With evGW0 from r²SCAN, we obtain for cubic ordered Cd0.75Zn0.25S (P-43m, No. 215) a minimum direct band gap (evGW0) of 2.76 eV.
With HSE06+D3, we obtain for orthorhombic Mo7(AsF6)F42 (Immm, No. 71) a calculated direct band gap of 1.17 eV, a ρ_calc of 2.77 g/cm³ and a formation energy ΔEcp relative to the most competing phases of 46 meV/atom.
With r²SCAN, we obtain for a neutral O vacancy in LiRu2O6 (P42/mnm) a net moment change per monovacancy (ΔM_vac) of 0.10 μ_B.
Calculations on a (001) slab of tetragonal ordered Mg0.6Hg0.4Se (I-4m2, No. 119) with r²SCAN+rVV10 (remark: may be polar) yield an E_surf of 1.35 J/m2.
With r²SCAN+rVV10, we obtain for orthorhombic PbGeS2 (Pmc2_1, No. 26) a modulus of rigidity (G) of 25 GPa and an elastic modulus of 62 GPa.
With r²SCAN, we obtain for niggliite (PtSn) a ΔEf of -0.62 eV/atom. In experiments on it, the formation enthalpy is -117 kJ/mol (give or take 0.022, at 298 K, by direct calorimetry).
Calculations on Vac_{Li}[0] in antifluorite Li2O (Li-rich limit) with r²SCAN yield an energy of formation of 3.86 eV.
With r²SCAN+rVV10, we obtain for orthorhombic Zn2GaPN4 (Pmn2_1, No. 31) a mean atomic volume of 10.5 A^3/atom.
Calculations on a (001) slab of tetragonal Y4Ni3Bi8 (P-4m2, No. 115) (ISPIN = 1) with r²SCAN+rVV10 yield an E_surf of 0.74 J/m2.
With r²SCAN+rVV10, we obtain for rhombohedral Bi2Te3 (R-3m, No. 166) a ΔEf of -0.27 eV/atom. In experiments on it, the formation enthalpy is -77.4 kJ/mol (298 K).
Calculations on K_{Ba} in monoclinic Ba3Ge2S7 (P2_1/c, No. 14) with r²SCAN+rVV10, against HSE06's band edges yield a deepest defect transition level, from the nearer of the VBM and CBM of 0.75 eV, a donor depth below Ec of 2.77 eV and an acceptor charge transition level referenced to the VBM of 0.75 eV.
Calculations on hexagonal Ti3FePd12 (P-6m2, No. 187) with r²SCAN yield a calculated band-gap energy of 0.00 eV.
Calculations on a (010) slab of orthorhombic CsSmCdSe3 (Cmcm, No. 63) with r²SCAN+rVV10 (remark: 4f levels left out) yield a depth of the conduction band minimum below the vacuum level in semilocal DFT of 0.85 eV and an IE (semilocal DFT) of 3.41 eV.
With G0W0 with the Bethe-Salpeter equation (from r²SCAN), we obtain for tetragonal Sr2GaTaO6 (I4/m, No. 87) a calculated optical gap E_opt from G_0W_0 plus the Bethe-Salpeter equation of 5.42 eV, a lowest direct excitonic transition energy from G₀W₀ and the Bethe–Salpeter equation of 5.42 eV and a calculated electron–hole binding energy counted in the optical gap E_opt of 0.94 eV.
Calculations on trigonal ordered Cs0.5Na2.5Bi (P3m1, No. 156) with r²SCAN+rVV10 yield a ΔEf of -0.47 eV/atom.
Calculations on Sc2RhGa8 (P4/mmm) with r²SCAN yield a mean atomic volume of 16.8 A^3/atom.
With r²SCAN, we obtain for tetragonal Li2SrSnO4 (I-42m, No. 121) a modulus of rigidity (G) of 39 GPa and an elastic modulus of 101 GPa.
With r²SCAN, we obtain for B_{i} in orthorhombic TiV2C2 (Immm, No. 71) an interstitial boron binding energy of 0.35 eV, a volume change on inserting one B atom of 1.6 Å³ and a ΔM_tot of the cell on adding one B atom of 0.00 μ_B.
With r²SCAN+rVV10, we obtain for orthorhombic LiAlSe2 (Pna2_1, No. 33) a ΔEf of -1.25 eV/atom.
With r²SCANh, we obtain for tetragonal Cu2ZnGeSe4 (I-4, No. 82) (ISPIN = 1) a calculated direct band gap of 1.01 eV and a ρ_calc of 5.55 g/cm³. In experiments on Cu2ZnGeSe4 (tetragonal stannite, I-42m), the density is 5.54 g/cm³ (calculated from X-ray cell). In experiments on Cu2ZnGeSe4 (I-4), the band gap is 1.38 eV (powder, diffuse reflectance).
Calculations on a (201) slab of tetragonal Nb2ReB2 (P4/mbm, No. 127) with the study of adsorption in HSE06 (starting from r²SCAN's structures) yield an adsorption energy E_ads of H at the HSE06 level of -1.19 eV, an adsorption energy E_ads of N at the HSE06 level of -1.57 eV and a ΔΔE_ads(H − N) from HSE06 hybrid DFT of 0.377 eV.
Calculations on Vac_{Mn}[0] in rhombohedral Mn3Pd5Sn2 (R-3m, No. 166) (Mn-rich limit) with r²SCAN yield an energy of formation of 1.05 eV.
With r²SCAN, we obtain for Vac_{O}[0] in rhombohedral CaHf(BO3)2 (R-3, No. 148) a net moment change per monovacancy (ΔM_vac) of 0.00 μ_B.
Calculations on cubic Ta3In (Fm-3m, No. 225) with r²SCAN yield a mean atomic volume of 18.6 A^3/atom.
Calculations on the (010) surface of M-YTaO4 (C2/c) with r²SCAN yield an ionization energy of 7.88 eV.
With r²SCAN, we obtain for a (20-1) slab of monoclinic HfNbO4 (C2/m, No. 12) an E_surf of 1.06 J/m2.
Calculations on a (301) slab of tetragonal ZrPd4Au4 (I4/mmm, No. 139) with RPBE yield an adsorption energy of intact H2S (RPBE) of -0.45 eV.
With r²SCAN+rVV10, we obtain for a (001) slab of tetragonal RbLiS (P4/nmm, No. 129) an E_surf of 0.23 J/m2.
Calculations on BaAu2SiSe4 (I222) with r²SCAN+rVV10 yield a mean atomic volume of 27.0 A^3/atom.
Calculations on the (010) surface of HfTi3N (Pmn21) with the study of adsorption in HSE06 (starting from r²SCAN's structures) yield an adsorption energy E_ads of H at the HSE06 level of -1.22 eV.
With r²SCAN+rVV10, we obtain for a (101) slab of monoclinic Sc2Te (C2/m, No. 12) a workfunction of 3.12 eV.
With r²SCAN, we obtain for CaLaAuSi3 (Fmmm) a modulus of rigidity (G) of 56 GPa and an elastic modulus of 137 GPa.